Computed values

AgReO4 (space group I41/a)
functional: DFT (r2SCAN)
mean atomic volume: 13.9 Å3/atom
expt.: volume 14.18 Å³/atom (297 K, diffraction)

tungsten oxide WO3 (space group #197)
functional: r2SCAN+rVV10
mean atomic volume: 12.9 Å3/atom
expt.: WO3 (P21/c): volume 13.22 Å³/atom (diffraction)

sodium calcium ruthenium oxide NaCa3RuO6 (space group #167)
functional: DFT (r2SCAN)
mean atomic volume: 12.4 Å3/atom

mercury gold sulfide HgAu2S2 (space group #4)
functional: DFT (r2SCAN)
mean atomic volume: 23.6 Å3/atom

yttrium nickel silicide YNiSi2 (space group #63)
functional: DFT (PBEsol)
mean atomic volume: 15.8 Å3/atom

α-HNaO
functional: rev-vdW-DF2
mean atomic volume: 10.8 Å3/atom
expt.: HNaO (P21/m): volume 10.98 Å³/atom (diffraction)

UCr2Si2C (space group P4/mmm)
functional: DFT (r2SCAN)
mean atomic volume: 13.6 Å3/atom

zircon-type AsDyO4
functional: DFT (PBE)
mean atomic volume: 13.5 Å3/atom
expt.: volume 13.10 Å³/atom (diffraction)

LiAgZnF6 (space group P-31c)
functional: DFT (r2SCAN)
mean atomic volume: 11.3 Å3/atom

HoNiSi (space group Pnma)
functional: DFT (PBE)
mean atomic volume: 16.9 Å3/atom

As3LuRh6Sb (space group #187)
functional: DFT (PBEsol)
mean atomic volume: 15.8 Å3/atom

lithium lead titanium oxide Li2PbTiO4 (space group #121)
functional: DFT (r2SCAN)
mean atomic volume: 12.4 Å3/atom

CaCu5-type Pt5Sr
functional: DFT (PBE)
mean atomic volume: 19.1 Å3/atom
expt.: volume 18.35 Å³/atom (diffraction)

actinium niobium oxide AcNbO4 (space group #88)
functional: DFT (r2SCAN)
mean atomic volume: 15.3 Å3/atom

lithium manganese chromium oxide Li3MnCrO5 (space group #12)
functional: r2SCAN+U
mean atomic volume: 8.4 Å3/atom

copper beryllium sulfide Cu2Be3S4 (space group #115)
functional: DFT (r2SCAN)
mean atomic volume: 14.4 Å3/atom

B3Co4P (space group #11)
functional: DFT (r2SCAN)
mean atomic volume: 8.7 Å3/atom

ClNaO4 (space group #216)
functional: DFT (r2SCAN)
mean atomic volume: 25.7 Å3/atom
expt.: ClNaO4 (Cmcm): volume 13.58 Å³/atom (diffraction)

manganese nickel platinum antimonide Mn2NiPtSb2 (space group #160)
functional: DFT (r2SCAN)
mean atomic volume: 18.5 Å3/atom

calcium manganese oxide CaMn4O8 (space group #2)
functional: r2SCAN+U+rVV10
mean atomic volume: 12.5 Å3/atom

titanium vanadium oxide TiVO3 (space group #161)
functional: DFT (PBE)
mean atomic volume: 10.3 Å3/atom

copper chromium fluoride CuCrF6 (space group #2)
functional: r2SCAN+U
mean atomic volume: 11.7 Å3/atom

FMoO2 (space group #123)
functional: r2SCAN+rVV10
mean atomic volume: 14.3 Å3/atom

Ni2ZnGeSi (space group P3m1)
functional: DFT (r2SCAN)
mean atomic volume: 13.1 Å3/atom

potassium nickel cobalt fluoride KNiCoF6 (space group #47)
functional: r2SCAN+U
mean atomic volume: 13.4 Å3/atom

calcite-type BFeO3 (space group #167)
functional: DFT (PBE)
mean atomic volume: 9.2 Å3/atom
expt.: volume 8.95 Å³/atom (diffraction)

rhenium chloride ReCl5 (space group #87)
functional: r2SCAN+rVV10
mean atomic volume: 24.3 Å3/atom

B2LaO6Sc (space group #148)
functional: r2SCAN+U
mean atomic volume: 11.8 Å3/atom

lead cadmium fluoride PbCdF6 (space group #148)
functional: DFT (r2SCAN)
mean atomic volume: 15.6 Å3/atom

Ca-Os compound CaOs2 (space group #194)
functional: DFT (r2SCAN)
mean atomic volume: 17.7 Å3/atom

RhSbSe2S (space group Pnma)
functional: DFT (r2SCAN)
mean atomic volume: 22.4 Å3/atom

lanthanum molybdenum oxide La2MoO6 (space group #148)
functional: DFT (r2SCAN)
mean atomic volume: 14.2 Å3/atom
expt.: La2MoO6 (I-42m): volume 14.85 Å³/atom (diffraction)